Computed values

strontium iridium cadmium silicide (Sr2Ir2CdSi) in P4mm by PBEsol -> volume 23.7 Å³/atom
intermetallic Zr4Ta4CuAu3 in I4mm by SOGGA -> volume 18.2 Å³/atom
MgCrO4 (magnesium chromate) in Cmcm by LDA -> volume 11.5 Å³/atom; vs experimental value: volume 11.78 Å³/atom (diffraction)
Ca3W2N6 in I4/mmm by HSE06 -> volume 13.5 Å³/atom
CdSnSeO6 in P312 by LDA -> volume 11.9 Å³/atom
potassium rhodium fluoride (KRhF6) in R-3 by PBEsol -> volume 14.8 Å³/atom
TiIrCoIn in F-43m by SevenNet-l3i5 (machine-learned potential) -> volume 15.3 Å³/atom
Cs2NbOCl5 in I4mm by r2SCAN -> volume 30.5 Å³/atom
intermetallic SrHfAu2 in P4/mmm by PBEsol -> volume 22.6 Å³/atom
Heusler TiCo2Sn in Fm-3m by PBEsol -> volume 13.5 Å³/atom; vs experimental value: volume 13.91 Å³/atom (diffraction)
intermetallic VGa in Cmcm, (001) in-plane biaxial strain of +0.75% by PBEsol -> volume 13.8 Å³/atom
NaBO2 (sodium metaborate) in Cmc21, uniaxially strained by +1.5% along [010] by PBEsol -> volume 13.1 Å³/atom; vs experimental value: unstrained NaBO2 (R-3c): volume 11.08 Å³/atom (diffraction)